Simulation summary

AlCo₃Ti₂ (Cmmm) was studied in r2SCAN meta-GGA, where its volume equals 12.7 Å³/atom.
Within r2SCAN meta-GGA, Al₈CuRu₃ (C2/m) is found to have a volume of 13.8 Å³/atom.
Within SevenNet-0 (machine-learned potential), SnAl₄SiTe₂ (I4̄) is found to have a volume of 29.2 Å³/atom.
Within r2SCAN meta-GGA, Au3Sn (Cmcm) is found to have a volume of 20.4 Å³/atom.
La2Os4Ga3CuC2 (I4mm) was studied in PET-MAD-S 1.6 (machine-learned potential), where its volume equals 15.9 Å³/atom.
Ga₅InP₄As₂ (Cm) was studied in SevenNet-0 (machine-learned potential), where its volume equals 22.6 Å³/atom.
Within PET-OMat-S (machine-learned potential), Cu₄Zr₄Si₃GeAs₄ (I4̄2m) is found to have a volume of 16.4 Å³/atom.
Within DFT (PBEsol), WCr₃B₄ (Pc) is found to have a volume of 8.7 Å³/atom.
Pb₂NaRbSbAs (Cm) was studied in HSE06 hybrid DFT, where its volume equals 34.6 Å³/atom.
SnY₄SbS₂ (P2/m) was studied in DFT (PBEsol), where its volume equals 24.4 Å³/atom.
SnPbTe₂ (R3m) was studied in DFT (PBEsol), where its volume equals 32.9 Å³/atom.
Mo₂WNb₃ (Imma) was studied in PET-OMAD-S (machine-learned potential), where its volume equals 16.4 Å³/atom.
Within PET-OMAD-S+D3(BJ) (machine-learned potential), PdTi₂S₆ (P1̄) is found to have a volume of 16.8 Å³/atom.
Within r2SCAN meta-GGA, ScGe₃ (P6₃/mmc) is found to have a volume of 18.4 Å³/atom.
Within SOGGA, LuGe (P2₁/m) is found to have a volume of 20.3 Å³/atom.
Be₂CaP₂ (P3̄m1) was studied in MACE-MPA-0 (machine-learned potential), where its volume equals 16.0 Å³/atom.
Within SevenNet-0 (machine-learned potential), ZnLiNaSe₂ (C2/m) is found to have a volume of 22.8 Å³/atom.
Ga₅MgO₈ (F4̄3m) was studied in r2SCAN meta-GGA, where its volume equals 10.7 Å³/atom.
BaPdGe2 (R-3m) was studied in DFT (PBEsol), where its volume equals 23.1 Å³/atom.
Within PET-OMat-S (machine-learned potential), FeGe2 (P42/mnm) is found to have a volume of 17.0 Å³/atom.
Within OFR2, RhOsSrBaO₆ (R3) is found to have a volume of 12.6 Å³/atom.
Ga₃Al₃P₅As (P1) was studied in DFT (PBEsol), where its volume equals 20.7 Å³/atom.
Ru₂Ba₃O₈ (R3̄m) was studied in DFT (PBEsol), where its volume equals 16.1 Å³/atom.
Within r2SCAN+rVV10, Zn₄Ni₄Co₄ZrHf₃ (P4̄3m) is found to have a volume of 13.3 Å³/atom.
Within r2SCAN+D3(BJ)-ATM, InAgLa₄ (P4/mmm) is found to have a volume of 30.6 Å³/atom.
Li6UO6 (R-3m) was studied in r2SCAN meta-GGA, where its volume equals 11.4 Å³/atom. As measured, Li6UO6 (R-3m) has a volume of 11.35 Å³/atom (diffraction).
Within MACE-MPA-0 (machine-learned potential), BaBi2As (C2/m) is found to have a volume of 35.5 Å³/atom.
Within PET-OMat-S (machine-learned potential), Sc₂SbTe (R3m) is found to have a volume of 25.9 Å³/atom.
PtLa₄SeTe₂ (Imma) was studied in DFT (PBEsol), where its volume equals 30.1 Å³/atom.
In₄AgCuSb₂Se₄ (C222) was studied in DFT (PBEsol), where its volume equals 28.5 Å³/atom.
Within DFT (PBEsol), SnHf₃S₈ (R3̄m) is found to have a volume of 22.5 Å³/atom.
hcp Ag was studied in optB88-vdW, where its volume equals 17.9 Å³/atom. In experiments on Ag (P63/mmc), the volume is 17.81 Å³/atom (diffraction).